First-principles data

Compound & Space group & Case & Method & Remark & Result & experiment \\
\hline
CoLa2 & R-3m & - & PBEsol & - & crystal density 6.760 g/cm³; average nearest-neighbour interatomic distance 2.736 Å; unit-cell edge length a 4.052 Å; ⟨d⟩ from the Co site to its 6 NNs 2.736 Å & - \\
PuPt3 & P4/mmm & - & LDA & not the ground state; doubtful: it includes the strain energy of another functional's geometry & E_form -0.69 eV/atom & PuPt3 (Pm-3m): formation enthalpy -219 kJ/mol (298 K, Knudsen effusion mass spectrometry) \\
B20 CoSi & P2_13 & [111] axis strained uniaxially by -1% & r2SCAN & - & mean atomic volume 10.5 A^3/atom & - \\
C9H5N & P-1 & biaxial ε_∥ = +1.5%, (010) plane & r2SCAN+rVV10 & - & mean atomic volume 11.0 A^3/atom & unstrained C9H5N (P-1): volume 11.57 Å³/atom (173 K, diffraction) \\
SbSeBr & P6_3mc & - & r2SCAN+D3(BJ) & - & Voigt–Reuss–Hill shear modulus 13.05 GPa; isotropic Young's modulus in the Voigt–Reuss–Hill (VRH) scheme 33.17 GPa; elastic constant C11 59.57 GPa; elastic constant C12 23.37 GPa; elastic constant C13 11.26 GPa & - \\
AlPt6Y2 & C2/m & biaxial ε_∥ = -1.5%, (001) plane & PBEsol & - & near-Fermi-level density of states (DOS, window half-width ≈ 0.2 eV) 0.458 states/eV per atom; E(ε) − E(0) 8.179 meV atom⁻¹; average of the two in-plane principal stresses (tension taken as positive) -5.090 GPa & - \\
Ti2Ca3O7 & Imm2 & - & r2SCAN & - & mean atomic volume 12.1 A^3/atom & - \\
ordered Si0.75Ge0.25C & Amm2 & - & GFN1-xTB (tight binding) & - & mean atomic volume 12.1 A^3/atom & - \\
BiSbTe3 & Cc & - & PBEsol & - & mean atomic volume 32.2 A^3/atom & - \\
IrTeBr & P3m1 & - & LDA & - & Voigt–Reuss–Hill shear modulus 20.50 GPa; isotropic Young's modulus in the Voigt–Reuss–Hill (VRH) scheme 52.07 GPa; elastic constant C11 126.5 GPa; elastic constant C12 44.17 GPa; elastic constant C13 24.08 GPa & - \\
C6H6INO & P21 & at 0.5 GPa & HSE06+D3 & - & unit-cell edge length a 4.060 Å; unit cell dimension b 8.972 Å; cell length c 9.221 Å; crystal density 2.324 g/cm³; average nearest-neighbour interatomic distance 1.191 Å; shortest C nearest-neighbour distance 1.080 Å & - \\
CsNbCl3 & P63/mmc & on the lattice of CsVCl3 & LDA & doubtful: a missing or small moment may come from starting with too little spin, or none & calculated band-gap energy 0.00 eV & - \\
W7V2 & P-3m1 & - & BEEF-vdW & doubtful: it includes the strain energy of another functional's geometry & E_form -0.07 eV/atom & - \\
SnCuAu2 & P4/mmm & - & PBEsol & - & lowest optical-branch frequency at the BZ center (negative for an imaginary mode) 23.42 cm^-1 & - \\
Cu2NiIr3 & P4mm & - & SevenNet-l3i5 (machine-learned potential) & - & E_form 0.06 eV/atom & - \\
TiScNO2 & Imma & - & PBEsol & - & calculated band-gap energy 0.00 eV & - \\
ZrS3 & Cmcm & +0.5% uniaxial strain along [001] & EV93 & - & calculated E_g (direct) 1.327 eV & unstrained ZrS3 (ZrSe3 type, P21/m): smallest direct gap 2.57 eV (single crystal, E perpendicular to b, optical absorption) \\
Re2W2S5Te3 & P3m1 & +2% equibiaxial strain in (0001), other strain components zero & rev-vdW-DF2 & - & calculated band-gap energy 0.00 eV & - \\
RhThAs & F-43m & - & revM06 & - & calculated E_g (direct) 2.775 eV & - \\
Ta5Nb2 & R-3m & - & PET-OMat-S (machine-learned potential) & - & mean atomic volume 18.3 A^3/atom & - \\
BiTaO4 & C2/m & - & r2SCAN+D3(BJ) & doubtful: the result may have an error that comes from the set-up or the analysis & avg. 1NN shell distance (O site) 2.141 Å & - \\
Ni7Co & Fm-3m & - & RPA@PBEsol & doubtful: it includes the strain energy of another functional's geometry & E_form 0.01 eV/atom & - \\
ScCrO4 & Cmcm & - & r2SCAN & - & net spin moment 0.17 μ_B/atom & - \\
In2Au3PdCa2 & P3m1 & P = 4 GPa & PBEsol & - & near-Fermi-level density of states (DOS, window half-width ≈ 0.2 eV) 0.466 states/eV per atom & - \\
Pb2GaAu2 & Cmc2_1 & [100] axis strained uniaxially by -0.75% & PBEsol & - & calculated band-gap energy 0.00 eV & - \\
C6N6O3 & P21 & +2.25% biaxial strain in the (001) plane, other dimensions held & r2SCAN+D3(BJ) & - & average nearest-neighbour interatomic distance 1.257 Å; shortest O nearest-neighbour distance 1.191 Å; largest O–ligand distance in the first coordination shell 1.384 Å & - \\
TiTaSi & P-62m & lattice fixed to that of TaMoSi & LAK & - & calculated band-gap energy 0.00 eV & - \\
ordered Sn0.5Si0.5O2 & P321 & - & RS-DDH & - & calculated band-gap energy 6.09 eV & - \\
Ca2CoZnO2S2 & P3m1 & - & CHGNet 0.3.0 (machine-learned potential) & - & mean atomic volume 17.3 A^3/atom & - \\
GaPt2Ni3 & Cmmm & - & PET-OMat-S (machine-learned potential) & - & bulk modulus K 200 GPa & - \\
ScSb & P213 & - & PBEsol & - & polycrystalline longitudinal elastic wave velocity v_l 4.608 km/s; transverse elastic wave velocity in the polycrystal 2.552 km/s; Debye temperature Θ_D from the average sound velocity 298.6 K & - \\
USbAsO6 & - & two-dimensional crystal, +1% in-plane biaxial strain & MGGAC & doubtful & conduction band minimum below the vacuum level 4.82 eV & - \\